When C4Cl4S3 [P-1] (-1.5% biaxial strain in the (001) plane) is calculated with HSE06+D3, the computed E<sub>g</sub>^dir is 3.320 eV, the total energy per atom referenced to zero strain is 0.636 meV atom⁻¹ and the half-trace of the in-plane stress tensor (compression negative) is -0.229 GPa.
When HfSnO4 [Pmn21] (+3% uniaxial strain along [001]) is calculated with LDA, the computed E<sub>g</sub>^dir is 2.096 eV.
We ran evGW0@r2SCAN on BeSe [P63/mmc] (at 6 GPa) and found that its computed E<sub>g</sub>^dir is 3.611 eV. Experiment gives BeSe (zincblende, F-43m) at ambient pressure a smallest direct gap of 5.5 eV (direct gap at zone centre).
When ScNaTe<sub>2</sub> [R-3m] is calculated with TASK, the computed E<sub>g</sub>^dir is 1.936 eV.
When PdGa2F8 [C2/m] is calculated with HSE06, the computed E<sub>g</sub>^dir is 2.855 eV.
When Bi2GeO5 [Cmc21] (-3.6% uniaxial strain along [010]) is calculated with HSE06, the computed E<sub>g</sub>^dir is 4.017 eV. In experiments on Bi2GeO5 (orthorhombic, Cmc21), the optical gap is 3.35 eV (powder, nanostructure, from absorption edge near 370 nm, nanosheet microflowers, UV-vis diffuse reflectance).
We ran HSEsol on thortveitite-type zinc pyrovanadate (under biaxial strain of -4.5% in the (001) plane, other dimensions fixed) and found that its computed E<sub>g</sub>^dir is 3.951 eV.
We ran r2SCAN on ZnCd<sub>2</sub>Se<sub>2</sub>Te [I-4m2] and found that its computed E<sub>g</sub>^dir is 1.028 eV.
We ran HSE06 on SnPb4Se5 [R-3m] and found that its computed E<sub>g</sub>^dir is 0.567 eV.
We ran HSE06 on MoO3 [Cmcm] (+1% uniaxial strain along [100]) and found that its computed E<sub>g</sub>^dir is 1.880 eV. In experiments on MoO3 (orthorhombic alpha-MoO3, Pnma), the smallest direct gap is 3.2 eV (nanostructure, diffuse reflectance spectroscopy).
When ordered GaP<sub>0.875</sub>Sb<sub>0.125</sub> [I-42m] is calculated with TPSS, the computed E<sub>g</sub>^dir is 1.271 eV.
We ran HSEsol on hafnium dioxide [P3<sub>1</sub>21] and found that its computed E<sub>g</sub>^dir is 6.109 eV. Experimentally, HfO2 (monoclinic, P21/c) has a smallest direct gap of 5.61 eV (powder, 300 K, diffuse reflectance).
We ran HSE06 on TaY<sub>3</sub>O<sub>7</sub> [Cmcm] (+2.25% [001]/[100] shear strain) and found that its computed E<sub>g</sub>^dir is 5.258 eV, its total energy per atom referenced to zero strain is 2.174 meV atom⁻¹ and its tangential stress is 2.364 GPa.
When Zn<sub>2</sub>Mg<sub>2</sub>PbSeTe<sub>4</sub> [Cm] is calculated with HSE06, the computed E<sub>g</sub>^dir is 2.080 eV.
When beryllium telluride [F-43m] (uniaxial strain ∥ [110]: +1.2%) is calculated with M08-SO, the computed E<sub>g</sub>^dir is 6.292 eV. Measurements on unstrained BeTe (F-43m) find a smallest direct gap of 4.2 eV.
We ran HISS on cubic BaZrO3 [Pm-3m] and found that its computed E<sub>g</sub>^dir is 5.855 eV. As measured, it has a smallest direct gap of 4.86 eV (cubic perovskite, UV-visible transmittance).
When α-aluminium hydride is calculated with HSE06@PBE, the computed E<sub>g</sub>^dir is 3.809 eV. In the lab, it shows an optical gap of 3.72 eV (powder, UV-vis diffuse reflectance absorption edge).
When rhombohedral S [R-3] (-1.5% biaxial strain in the (11-20) plane) is calculated with rev-vdW-DF2, the computed E<sub>g</sub>^dir is 1.893 eV.
We ran TM on delafossite AgLuO<sub>2</sub> [R-3m] and found that its computed E<sub>g</sub>^dir is 2.887 eV.
We ran mBJ on KTlO [C2/m] and found that its computed E<sub>g</sub>^dir is 2.730 eV.
When KLuO<sub>2</sub> [R-3m] is calculated with PBEsol, the computed E<sub>g</sub>^dir is 0.804 eV.
When Li<sub>4</sub>BaAs<sub>2</sub> [R-3m] is calculated with LDA, the computed E<sub>g</sub>^dir is 1.061 eV.
We ran PBEsol on B2 caesium bromide (under biaxial strain of -2.4% in the (110) plane, other dimensions fixed) and found that its computed E<sub>g</sub>^dir is 4.581 eV. Experimentally, unstrained CsBr (CsCl type, Pm-3m) has a band gap of 7.3 eV (mostly low-temperature values).
When Be<sub>4</sub>Mg<sub>2</sub>Se<sub>3</sub>Te<sub>3</sub> [P3m1] (lattice fixed to that of Cd<sub>2</sub>Be<sub>4</sub>Se<sub>3</sub>Te<sub>3</sub>) is calculated with evGW@r2SCAN, the computed E<sub>g</sub>^dir is 2.932 eV.
When W2S3Se [Cm] (+2.4% biaxial strain in the (100) plane) is calculated with GFN1-xTB (tight binding) (remark: doubtful: it relaxed to a cell whose proportions differ from the given one's by over 8%), the computed E<sub>g</sub>^dir is 1.790 eV.
We ran HSE06+D3 on C<sub>7</sub>H<sub>9</sub>N [Fdd2] (pressurized to 2 GPa) and found that its computed E<sub>g</sub>^dir is 5.302 eV.
We ran r2SCAN+D3(BJ)+SOC on orthorhombic indium(III) tungstate ((001)-plane biaxial strain: +3%) and found that its computed E<sub>g</sub>^dir is 4.995 eV.
We ran HSE06+D3 on C<sub>9</sub>H<sub>7</sub>P<sub>3</sub> [P-1] (under biaxial strain of +2% in the (001) plane, other dimensions fixed) and found that its computed E<sub>g</sub>^dir is 1.978 eV, its total energy per atom referenced to zero strain is -0.287 meV atom⁻¹ and its half-trace of the in-plane stress tensor (compression negative) is 0.211 GPa.
We ran vdW-DF-cx on C<sub>16</sub>H<sub>4</sub>I<sub>4</sub>N<sub>4</sub> [P-1] (pressurized to 1.5 GPa) and found that its computed E<sub>g</sub>^dir is 1.226 eV.
We ran optB88-vdW on C<sub>10</sub>H<sub>6</sub>Cl<sub>2</sub>N<sub>2</sub>S<sub>2</sub> [P-1] (pressurized to 3 GPa) and found that its computed E<sub>g</sub>^dir is 2.355 eV.
We ran HISS+SOC on TaSrNO<sub>2</sub> [P4mm] and found that its computed E<sub>g</sub>^dir is 3.352 eV, its orientationally averaged effective hole mass (harmonic average) is 0.472 mₑ, its Voigt–Reuss–Hill shear modulus is 95.04 GPa, its E<sub>VRH</sub> is 236.3 GPa, its elastic tensor component C<sub>11</sub> is 392.1 GPa and its elastic tensor component C<sub>12</sub> is 109.9 GPa. Experimentally, TaSrNO2 (I4/mcm) has a band gap of 2.1 eV.
We ran HSE06 on CrW<sub>2</sub>Se<sub>4</sub>Te<sub>2</sub> [P3m1] (pressurized to 6 GPa) and found that its computed E<sub>g</sub>^dir is 1.346 eV.